First-principles data

revPBE+D3 gives Mn₅Si₃O₁₂ in Ia3̄d, #230 (remark: D3 may have made this false) a formation energy of -2.0 eV per atom.
RPA predicts that NaCl-type RbH (r2SCAN+rVV10 optimized structure) has a formation energy of -0.3 eV per atom. Experiment gives RbH (Fm-3m) a formation enthalpy of -12 kcal/mol (rock-salt, 298 K).
DFT-PBEsol predicts that ZrS₃ in P2₁/m, #11 has a formation energy of -1.3 eV per atom. Measurements on ZrS3 (P21/m) find a formation enthalpy of -619.8 kJ/mol (powder, assessed value from Chemical Thermodynamics of Zirconium).
optB88-vdW predicts that pyrope (Al₂Mg₃Si₃O₁₂) has a formation energy of -3.1 eV per atom. Experiment gives it a formation enthalpy of -6286.5 kJ/mol (pyrope, 298 K).
DFT-PBE gives NbAu2 in P6/mmm a formation energy of -0.1 eV per atom.
DFT-HSE06 gives monoclinic KClO₃ a formation energy of -0.7 eV per atom. Experiment gives it a formation enthalpy of -93.5 kcal/mol (monoclinic, 298 K).
r2SCANh gives C15 Pt₂Gd a formation energy of -1.2 eV per atom. As measured, Pt2Gd (Fd-3m) has a formation enthalpy of -299.9 kJ/mol (powder, direct synthesis calorimetry).
DFT-r2SCAN predicts that cubic Laves phase Al₂Gd has a formation energy of -0.6 eV per atom.